DFT results

| compound | space group | functional | longitudinal speed of sound [km/s] | transverse speed of sound [km/s] | Debye temperature [K] | observed |
|---|---|---|---|---|---|---|
| alpha-dilanthanum trisulfide | - | optB86b-vdW | 4.96 | 2.69 | 306 | Debye temperature = 317 K (α) |
| iridium | - | BLYP | 5.05 | 2.93 | 389 | longitudinal speed of sound = 5.38 km/s (298 K), transverse speed of sound = 3050 m/s (fcc), Debye temperature = 430 K (fcc, mean value) |
| caesium dihydrogen phosphate | P21/m | DFT-LDA | 3.74 | 1.94 | 249 | - |
| Na | Im-3m | r2SCAN meta-GGA | 3.47 | 1.79 | 169 | longitudinal speed of sound = 3.181 km/s (cubic, 0 K), transverse speed of sound = 1620 m/s (at 12 MHz), Debye temperature = 156 K (referred to 0 K) |
| L12 Cu3Au | Pm-3m | OFR2 | 4.32 | 2.05 | 290 | Debye temperature = 284 K |
| rock-salt lead monosulfide | - | r2SCAN+D3 | 3.72 | 2.10 | 225 | longitudinal speed of sound = 3450 m/s (300 K, ultrasonic pulse-echo), transverse speed of sound = 1900 m/s (300 K, ultrasonic pulse-echo), Debye temperature = 225 K (cubic NaCl, calorimetric, three-dimensional Debye fit, 50 K to room temperature) |
| rock-salt rubidium bromide | Fm-3m | rev-vdW-DF2 | 2.67 | 1.46 | 132 | longitudinal speed of sound = 2.591 km/s (isotropic speed), transverse speed of sound = 1.387 km/s (rock salt, single crystal, 295 K, Hill average of single-crystal constants, ultrasonic pulse), Debye temperature = 131 K (calorimetric, limit T to 0 K) |
| matlockite-type BaClF | P4/nmm | LAK | 4.20 | 2.18 | 252 | - |
| LiF | Fm-3m | optB86b-vdW | 7.33 | 4.50 | 731 | longitudinal speed of sound = 7.2 km/s (298 K), transverse speed of sound = 4.301 km/s (rock salt, 295 K, adiabatic, Hill average from single-crystal constants, ultrasonic pulse), Debye temperature = 732 K (calorimetric, low-temperature limit) |
| vulcanite cupric telluride | - | r2SCAN+D4 | 2.63 | 1.49 | 168 | - |
| Co2Al5 | P63/mmc | AM05 | 7.65 | 4.54 | 628 | Debye temperature = 601 K (single crystal, calorimetric, relaxation calorimetry) |
| rhombohedral trinickel disulphide | - | r2SCAN+D3 | 6.09 | 3.22 | 455 | - |
| LaV2Al20 | Fd-3m | r2SCAN meta-GGA | 7.40 | 4.41 | 570 | Debye temperature = 430 K (CeCr2Al20-type cubic, powder, calorimetric, heat capacity) |
| lanthanum tritelluride | Cmcm | vdW-DF3-opt2 | 3.28 | 1.85 | 185 | Debye temperature = 180.4 K (single crystal, calorimetric, relaxation calorimetry) |
| C16 Zr2Ni | I4/mcm | r2SCAN+rVV10 | 4.52 | 1.59 | 196 | longitudinal speed of sound = 4.3 km/s (tetragonal CuAl2-type, 300 K, ultrasonic sound velocity), transverse speed of sound = 1.801 km/s (tetragonal CuAl2-type, 300 K, ultrasonic sound velocity), Debye temperature = 216 K (CuAl2 type) |
| pyrite-type cobalt diselenide | - | MS2 | 4.74 | 2.78 | 359 | Debye temperature = 345 K (calorimetric, low-temperature specific heat) |